{"compound": "MgSiO3 (magnesium metasilicate)", "space_group": "Imm2", "system": "initial space group Cm", "method": "DFT-PBEsol", "remark": "without LO-TO splitting", "highest optical phonon frequency at Γ [1/cm]": 878, "expt.": "MgSiO3 (R-3): highest zone-centre phonon 802 cm⁻¹ (powder, 293 K, Raman spectroscopy)"}
{"compound": "HfZrO4 (HZO)", "space_group": "P-4m2", "system": "biaxially strained by +1% in the (001) plane", "method": "DFT-PBE", "remark": "without LO-TO splitting", "highest optical phonon frequency at Γ [1/cm]": 620}
{"compound": "AuIn2Sb2", "space_group": "C2/c", "method": "PET-OMat-S (machine-learned potential)", "remark": "without LO-TO splitting", "highest optical phonon frequency at Γ [1/cm]": 123}
{"compound": "Bi2S3 (bismuth sulfide)", "space_group": "R-3m", "system": "(0001) in-plane biaxial strain of +1.5%, no out-of-plane cell relaxation", "method": "r2SCAN+D3(BJ)", "remark": "without LO-TO splitting", "highest optical phonon frequency at Γ [1/cm]": 259}
{"compound": "rock salt indium nitride", "space_group": "Fm-3m", "method": "PW91", "remark": "without LO-TO splitting", "highest optical phonon frequency at Γ [1/cm]": 247, "expt.": "InN (F-43m): highest zone-centre phonon 457 cm⁻¹ (film, Raman scattering)"}
{"compound": "AuAlSe2", "space_group": "R3m", "method": "PET-OMat-S (machine-learned potential)", "remark": "without LO-TO splitting", "highest optical phonon frequency at Γ [1/cm]": 336}
{"compound": "BaNi2AsSb", "space_group": "I4mm", "method": "DFT-PBEsol", "remark": "without LO-TO splitting", "highest optical phonon frequency at Γ [1/cm]": 237}
{"compound": "CdSSeZn", "space_group": "P3m1", "system": "biaxially strained by -1% in the (0001) plane", "method": "DFT-PBE", "remark": "without LO-TO splitting", "highest optical phonon frequency at Γ [1/cm]": 284}